Calculated properties

Calculations on NV (space group P63/mmc, no. 194) with MACE-MPA-0 (machine-learned potential) yield an average volume per atom of 9 A^3/atom. Experimentally, NV (Fm-3m) has a volume of 8.77 Å³/atom (diffraction).

Calculations on C5Si4Sn (space group R3m, no. 160) with GFN1-xTB (tight binding) yield an average volume per atom of 12 A^3/atom.

With DFT (LDA), we obtain for CuPt-ordered As2GaIn (space group R3m, no. 160) an average volume per atom of 25 A^3/atom.

With WC, we obtain for GeNbSeTa (space group P1, no. 1) an average volume per atom of 18 A^3/atom.

With DFT-PBE, we obtain for As4LaSr2Ta (space group C2/m, no. 12) an average volume per atom of 27 A^3/atom.

With PET-OMat-S (machine-learned potential), we obtain for S7SeSn4 (space group R3m, no. 160) an average volume per atom of 25 A^3/atom.

With DFT (LDA), we obtain for PbZnTe2 (space group P63mc) an average volume per atom of 33 A^3/atom.

With DFT-PBEsol, we obtain for Fe2CoPd (space group P4/mmm) an average volume per atom of 12 A^3/atom.

Calculations on MnV3Al2B4 (space group Cm) with DFT-r2SCAN yield an average volume per atom of 10 A^3/atom.

Calculations on AuHO2 (space group Pmn21, no. 31) with rVV10 yield an average volume per atom of 12 A^3/atom.

Calculations on CdLi2Sn (space group Fm-3m, no. 225) with DFT-PBEsol yield an average volume per atom of 18 A^3/atom.

With MACE-MPA-0 (machine-learned potential), we obtain for Mg3Cd (space group Pm-3m) an average volume per atom of 22 A^3/atom.

With DFT-PBEsol, we obtain for GeSi5Ta3 (space group C2, no. 5) an average volume per atom of 15 A^3/atom.

With DFT-PBEsol, we obtain for GePd3Pt3Si2 (space group P-6, no. 174) an average volume per atom of 14 A^3/atom.

Calculations on CuO2Sn (space group P4mm, no. 99) with r2SCAN+D3(BJ)-ATM (remark: doubtful: it relaxed to a cell whose proportions differ from the given one's by over 8%) yield an average volume per atom of 16 A^3/atom.

Calculations on BiSbSr4 (space group I4mm, no. 107) with DFT-PBEsol yield an average volume per atom of 37 A^3/atom.